1. BaPtGe3 (I4mm): r²SCAN plasma energy ħω_p along a 5.0 eV, c-axis plasma frequency 4.0 eV
2. Al5Si (Cmmm): r²SCAN plasma energy ħω_p along a 11 eV, plasma frequency along the b axis 11 eV, c-axis plasma frequency 11 eV
3. NdRuSi2 (P21/m): r²SCAN free-carrier plasma frequency 3.7 eV, r.m.s. band velocity at the Fermi level 0.48 ×10⁶ m/s, ħω_ln 19 meV, Allen–Dynes root-mean-square phonon frequency ω_2 25 meV, Eliashberg function moment 2∫ω α²F(ω) dω 310 meV², phonon energy at 50% of the integrated e-ph coupling strength λ 17 meV
4. TaFeP (Pnma): PBEsol+SOC free-carrier plasma frequency 1.7 eV, r.m.s. band velocity at the Fermi level 0.24 ×10⁶ m/s, ħω_ln 25 meV, Allen–Dynes root-mean-square phonon frequency ω_2 31 meV, Eliashberg function moment 2∫ω α²F(ω) dω 130 meV², phonon energy at 50% of the integrated e-ph coupling strength λ 27 meV
5. Ti2MnRh (P4/mmm): r²SCAN plasma energy ħω_p along a 2.9 eV, c-axis plasma frequency 2.4 eV
6. beta-divanadium nitride: r²SCAN free-carrier plasma frequency 3.5 eV, r.m.s. band velocity at the Fermi level 0.30 ×10⁶ m/s, ħω_ln 27 meV, Allen–Dynes root-mean-square phonon frequency ω_2 33 meV, Eliashberg function moment 2∫ω α²F(ω) dω 500 meV², phonon energy at 50% of the integrated e-ph coupling strength λ 26 meV
7. Heusler LuCu2In (Fm-3m): r²SCAN free-carrier plasma frequency 5.3 eV, r.m.s. band velocity at the Fermi level 0.73 ×10⁶ m/s, ħω_ln 11 meV, Allen–Dynes root-mean-square phonon frequency ω_2 13 meV, Eliashberg function moment 2∫ω α²F(ω) dω 56 meV², phonon energy at 50% of the integrated e-ph coupling strength λ 11 meV
8. Sc5As4Se (Immm): r²SCAN plasma energy ħω_p along a 3.4 eV, plasma frequency along the b axis 3.6 eV, c-axis plasma frequency 3.0 eV
9. Sc3Mg3PdPt2 (P-62m): PBEsol+SOC free-carrier plasma frequency 2.8 eV, r.m.s. band velocity at the Fermi level 0.24 ×10⁶ m/s, density of states at the Fermi level for both spins 0.97 per eV per atom, electron–phonon coupling constant λ 0.76, transport electron-phonon coupling constant 0.87, energy below which phonons contribute 50% of the transport coupling constant λ_tr 8.6 meV
10. CrB-type tungsten monoboride: PBEsol+SOC free-carrier plasma frequency 7.2 eV, r.m.s. band velocity at the Fermi level 0.69 ×10⁶ m/s, ħω_ln 23 meV, Allen–Dynes root-mean-square phonon frequency ω_2 36 meV, Eliashberg function moment 2∫ω α²F(ω) dω 870 meV², phonon energy at 50% of the integrated e-ph coupling strength λ 19 meV
11. CaLaAgSi3 (Fmmm): r²SCAN free-carrier plasma frequency 3.1 eV, r.m.s. band velocity at the Fermi level 0.44 ×10⁶ m/s, ħω_ln 17 meV, Allen–Dynes root-mean-square phonon frequency ω_2 21 meV, Eliashberg function moment 2∫ω α²F(ω) dω 220 meV², phonon energy at 50% of the integrated e-ph coupling strength λ 16 meV
12. CaNiSi2 (Cmcm): r²SCAN plasma energy ħω_p along a 5.2 eV, plasma frequency along the b axis 4.1 eV, c-axis plasma frequency 5.7 eV
13. LaRhIn (P-62m): r²SCAN free-carrier plasma frequency 3.2 eV, r.m.s. band velocity at the Fermi level 0.35 ×10⁶ m/s, ħω_ln 8.5 meV, Allen–Dynes root-mean-square phonon frequency ω_2 10 meV, Eliashberg function moment 2∫ω α²F(ω) dω 79 meV², phonon energy at 50% of the integrated e-ph coupling strength λ 9.1 meV
14. CsCl-type ZrZn: r²SCAN free-carrier plasma frequency 1.9 eV, r.m.s. band velocity at the Fermi level 0.42 ×10⁶ m/s, density of states at the Fermi level for both spins 0.14 per eV per atom, electron–phonon coupling constant λ 0.08, transport electron-phonon coupling constant 0.09, energy below which phonons contribute 50% of the transport coupling constant λ_tr 13 meV
15. Zr2CSb (P6_3/mmc): PBEsol+SOC plasma energy ħω_p along a 5.4 eV, c-axis plasma frequency 4.0 eV
16. LaSn (Cmcm): r²SCAN free-carrier plasma frequency 2.9 eV, r.m.s. band velocity at the Fermi level 0.38 ×10⁶ m/s, density of states at the Fermi level for both spins 0.72 per eV per atom, electron–phonon coupling constant λ 0.37, transport electron-phonon coupling constant 0.43, energy below which phonons contribute 50% of the transport coupling constant λ_tr 11 meV
17. LuGa3 (Pm-3m): r²SCAN free-carrier plasma frequency 7.5 eV, r.m.s. band velocity at the Fermi level 0.96 ×10⁶ m/s, density of states at the Fermi level for both spins 0.43 per eV per atom, electron–phonon coupling constant λ 0.62, transport electron-phonon coupling constant 0.63, energy below which phonons contribute 50% of the transport coupling constant λ_tr 13 meV [measured: electron–phonon coupling constant = 0.55 (cubic AuCu3-type, single crystal, by McMillan's formula, specific heat with McMillan inversion)]
18. Co2AlSi2 (P-3m1): r²SCAN plasma energy ħω_p along a 4.8 eV, c-axis plasma frequency 3.8 eV
19. AlTi3N4 (Pm-3m): r²SCAN free-carrier plasma frequency 6.7 eV, r.m.s. band velocity at the Fermi level 0.66 ×10⁶ m/s, density of states at the Fermi level for both spins 0.37 per eV per atom, electron–phonon coupling constant λ 0.73, transport electron-phonon coupling constant 1.13, energy below which phonons contribute 50% of the transport coupling constant λ_tr 23 meV
20. SmAg2Si2 (I4/mmm): r²SCAN free-carrier plasma frequency 4.4 eV, r.m.s. band velocity at the Fermi level 0.85 ×10⁶ m/s, density of states at the Fermi level for both spins 0.19 per eV per atom, electron–phonon coupling constant λ 0.20, transport electron-phonon coupling constant 0.21, energy below which phonons contribute 50% of the transport coupling constant λ_tr 14 meV
21. PtSi (platinum silicide) (I4/mcm): r²SCAN free-carrier plasma frequency 3.2 eV, r.m.s. band velocity at the Fermi level 0.71 ×10⁶ m/s, density of states at the Fermi level for both spins 0.15 per eV per atom, electron–phonon coupling constant λ 0.19, transport electron-phonon coupling constant 0.18, energy below which phonons contribute 50% of the transport coupling constant λ_tr 12 meV [measured: PtSi (Pnma): plasma energy = 3.69 eV (film, IR ellipsometry)]
22. Ir4SiP (P4/mmm): PBEsol+SOC plasma energy ħω_p along a 7.6 eV, c-axis plasma frequency 7.3 eV
23. Ta5Sb4 (I4/m): r²SCAN plasma energy ħω_p along a 2.8 eV, c-axis plasma frequency 3.2 eV
24. Ca3Pd7Zn2 (R-3m): r²SCAN free-carrier plasma frequency 3.4 eV, r.m.s. band velocity at the Fermi level 0.50 ×10⁶ m/s, density of states at the Fermi level for both spins 0.33 per eV per atom, electron–phonon coupling constant λ 0.17, transport electron-phonon coupling constant 0.17, energy below which phonons contribute 50% of the transport coupling constant λ_tr 12 meV
25. Ca2Cu6P5 (I4/mmm): r²SCAN plasma energy ħω_p along a 3.4 eV, c-axis plasma frequency 2.2 eV
26. WRu3 (P-6m2): PBEsol+SOC plasma energy ħω_p along a 7.0 eV, c-axis plasma frequency 6.3 eV
27. RhSe2 (rhodium diselenide) (Pnma): GGA-PBEsol free-carrier plasma frequency 1.6 eV, r.m.s. band velocity at the Fermi level 0.25 ×10⁶ m/s, density of states at the Fermi level for both spins 0.31 per eV per atom, electron–phonon coupling constant λ 0.25, transport electron-phonon coupling constant 0.24, energy below which phonons contribute 50% of the transport coupling constant λ_tr 16 meV
28. NiAs-type nickel polonide: r²SCAN plasma energy ħω_p along a 6.1 eV, c-axis plasma frequency 6.7 eV
29. InSb2Te4 (R-3m): PBEsol+SOC free-carrier plasma frequency 3.9 eV, r.m.s. band velocity at the Fermi level 0.57 ×10⁶ m/s, ħω_ln 8.5 meV, Allen–Dynes root-mean-square phonon frequency ω_2 9.8 meV, Eliashberg function moment 2∫ω α²F(ω) dω 91 meV², phonon energy at 50% of the integrated e-ph coupling strength λ 9.7 meV
30. Ni2HfSb (P6_3/mmc): r²SCAN plasma energy ħω_p along a 3.9 eV, c-axis plasma frequency 2.0 eV
31. A15 Nb3Pt (Pm-3n): PBEsol+SOC free-carrier plasma frequency 2.3 eV, r.m.s. band velocity at the Fermi level 0.17 ×10⁶ m/s, density of states at the Fermi level for both spins 1.25 per eV per atom, electron–phonon coupling constant λ 1.35, transport electron-phonon coupling constant 1.36, energy below which phonons contribute 50% of the transport coupling constant λ_tr 14 meV
32. fluorite-type AuGa2: r²SCAN free-carrier plasma frequency 7.7 eV, r.m.s. band velocity at the Fermi level 1.22 ×10⁶ m/s, density of states at the Fermi level for both spins 0.29 per eV per atom, electron–phonon coupling constant λ 0.57, transport electron-phonon coupling constant 0.53, energy below which phonons contribute 50% of the transport coupling constant λ_tr 9.6 meV [measured: electron–phonon coupling constant = 0.442 (fluorite, single crystal, by McMillan's formula, from measured Tc, assuming mu* = 0.1)]